{"formula": "ordered Sn₀.₂₅Si₀.₇₅O₂", "sg": "Fmm2, orthorhombic", "xc": "rigid-ion Morse (force field)", "remark": "without LO-TO splitting", "highest phonon wavenumber at q = 0 (without LO–TO splitting) [1/cm]": 1058}
{"formula": "ordered Hg₀.₅Zn₀.₅O", "sg": "P3m1, trigonal", "xc": "r2SCAN+rVV10", "remark": "doubtful: it includes the strain energy of another functional's geometry", "formation energy [eV/atom]": -0.93}
{"formula": "RuCo₂NiSi₈", "sg": "C2/m, monoclinic", "xc": "DFT-PBEsol", "remark": "doubtful: the average over energy may be far from the value at the Fermi level itself, and can even change the other way", "near-Fermi-level density of states (DOS, window half-width ≈ 0.4 eV) [states/eV per atom]": 0.371}
{"formula": "ordered Mg₀.₃₇₅Zn₀.₆₂₅O", "sg": "P3m1, trigonal", "case": "P3m1-ordered, unlike-pair fraction 25%", "xc": "rSCAN", "remark": "doubtful: it includes the strain energy of another functional's geometry", "formation energy [eV/atom]": -2.15}
{"formula": "NaBe₂BO₃F₂", "sg": "R32, rhombohedral", "xc": "DFT (r2SCAN)", "remark": "doubtful: it relaxed to a cell whose proportions differ from the given one's by over 8%", "CBM effective mass [m_e]": 0.58}
{"formula": "double perovskite Ba2FeMoO6", "sg": "Fm-3m", "xc": "RPBE", "formation energy [eV/atom]": -2.11}
{"formula": "ordered Zn₁.₅Mg₁.₅N₂", "sg": "P2/m, monoclinic", "xc": "PET-OMat-S (machine-learned potential)", "K0 [GPa]": 102}
{"formula": "TiS₂", "sg": "P3̄m1, trigonal", "case": "using the SnS₂ cell parameters", "xc": "vdW-DF-C09", "remark": "doubtful: the gap is so narrow that the bands may be crossed or inverted", "theoretical E_gap [eV]": 0.13, "expt.": "unstrained TiS2 (CdI2 type, P-3m1): band gap 0.3 eV (single crystal)"}
{"formula": "MnCoNi₂", "sg": "Pmmm, orthorhombic", "case": "-1% strain applied along the [100] axis", "xc": "DFT-PBEsol", "longest Co bond length in the first coordination shell [Å]": 2.468, "average transverse strain [%]": 0.239}
{"formula": "ordered Cd₀.₅Zn₀.₅S₀.₅Se₀.₅", "sg": "P3m1, trigonal", "case": "-1% (0001) biaxial strain", "xc": "PBEsol+U", "atomic volume [Å³ per atom]": 23.0}
{"formula": "CsInZr₂O₆", "sg": "P4/mmm, tetragonal", "xc": "DFT-PBE", "theoretical E_gap [eV]": 0.15}
{"formula": "PtCo3SiGe3", "sg": "Pm", "xc": "DFT-PBE", "theoretical E_gap [eV]": 0.00}
{"formula": "RhRu₂Ni", "sg": "P3m1, trigonal", "xc": "PET-OMat-S (machine-learned potential)", "isotropic shear modulus μ (Hill approximation) [GPa]": 117.5, "isotropic Young's modulus in the Voigt–Reuss–Hill (VRH) scheme [GPa]": 304.9, "C11 [GPa]": 431.1, "C12 [GPa]": 154.2, "C13 [GPa]": 160.1, "C33 [GPa]": 444.0}
{"formula": "MnCo", "sg": "R3̄m, rhombohedral", "case": "[112̄0] axis strained by +2%, remaining dimensions unchanged", "xc": "DFT-PBE", "theoretical E_gap [eV]": 0.00}
{"formula": "InGa2AlO6", "sg": "Cm", "xc": "DFT-PBEsol", "remark": "doubtful", "hole conductivity effective mass (directional harmonic mean) [m_e]": 5.115}
{"formula": "demicheleite-(Cl) (BiSCl)", "case": "+1.5% strain applied along the [001] axis", "xc": "PBE+D3(BJ)", "lattice parameter along the a axis [Å]": 7.718, "lattice parameter b [Å]": 3.978, "cell length c [Å]": 9.927, "density [g cm⁻³]": 6.026, "avg. NN distance rNN [Å]": 2.731, "smallest first-neighbour distance of sulfur [Å]": 2.636, "expt.": "BiSCl (Pnma): a = 7.751, b = 3.995, c = 9.992 Å (diffraction, on the paper's own axes); unstrained BiSCl (Pnma): density 6.04 g/cm³ (298 K, X-ray)"}
{"formula": "BaLaBiCl₈", "sg": "C2, monoclinic", "xc": "DFT-PBEsol", "smallest first-neighbour distance of lanthanum [Å]": 2.837, "longest La bond length in the first coordination shell [Å]": 2.887}
{"formula": "SrYZnTaO6", "sg": "F-43m", "xc": "MACE-MPA-0 (machine-learned potential)", "remark": "without LO-TO splitting", "highest phonon wavenumber at q = 0 (without LO–TO splitting) [1/cm]": 855}
{"formula": "In2PSb", "sg": "P-4m2", "xc": "DFT-PBE", "K0 [GPa]": 47}
{"formula": "beta-Si₃N₄", "case": "starting from the P63/m structure", "xc": "HSE06@PBE", "theoretical E_gap [eV]": 5.71, "expt.": "Si3N4 (cubic spinel, Fd-3m): band gap 4.8 eV (powder, soft X-ray absorption and emission spectroscopy)"}
{"formula": "SnGeO2", "sg": "Cm", "xc": "rev-vdW-DF2", "atomic volume [Å³ per atom]": 16.6}
{"formula": "InVP2Br2", "sg": "P-6m2", "case": "+0.5% biaxial strain in the (0001) plane", "xc": "PBE+D3(BJ)", "lattice parameter along the a axis [Å]": 3.685, "cell length c [Å]": 11.74, "density [g cm⁻³]": 4.661, "avg. NN distance rNN [Å]": 2.602, "smallest first-neighbour distance of indium [Å]": 2.920, "longest In bond length in the first coordination shell [Å]": 2.920}
{"formula": "WMoS4", "sg": "P-3m1", "xc": "r2SCAN+D3(BJ)", "lattice parameter along the a axis [Å]": 3.168, "cell length c [Å]": 24.75, "density [g cm⁻³]": 6.298, "avg. NN distance rNN [Å]": 2.402}
{"formula": "TiCo₂", "sg": "P6₃/mmc, hexagonal", "xc": "DFT (r2SCAN)", "remark": "doubtful", "total magnetic moment per atom [μB per atom]": 0.53}
{"formula": "SrCd₂As₂", "sg": "P3̄m1, trigonal", "case": "using the SrCd₂Sb₂ cell parameters", "xc": "SevenNet-0 (machine-learned potential)", "min. optical phonon freq. at Γ (imag. as negative) [1/cm]": 36.33}
{"formula": "ordered Nb₁.₅Ta₁.₅Al", "sg": "R32, rhombohedral", "xc": "DFT (r2SCAN)", "theoretical E_gap [eV]": 0.00}
{"formula": "TaVCN", "sg": "R3m, rhombohedral", "xc": "WC", "near-Fermi-level density of states (DOS, window half-width ≈ 0.2 eV) [states/eV per atom]": 0.416, "average Fermi velocity [10⁵ m/s]": 4.723}
{"formula": "hcp Au", "sg": "P63/mmc", "case": "+1.8% shear strain between [1-100] and [0001]", "xc": "DFT-PBE", "remark": "without LO-TO splitting", "highest phonon wavenumber at q = 0 (without LO–TO splitting) [1/cm]": 130}
{"formula": "ordered Sc₀.₄In₀.₄Al₀.₂N", "sg": "C2/m, monoclinic", "case": "+1.5% strain applied along the [010] axis", "xc": "DFT (r2SCAN)", "longest In bond length in the first coordination shell [Å]": 2.409, "average transverse strain [%]": -0.309}
{"formula": "ordered PbZr₀.₅Ti₀.₅O₃", "sg": "I4mm, tetragonal", "xc": "DFT (LDA)", "hole conductivity effective mass (directional harmonic mean) [m_e]": 0.504}
{"formula": "MgZn7O8", "sg": "Amm2", "xc": "DFT-PBEsol", "atomic volume [Å³ per atom]": 11.8}
{"formula": "W3MoS7Se", "sg": "P3m1", "xc": "PBE+D3(BJ)", "atomic volume [Å³ per atom]": 17.6}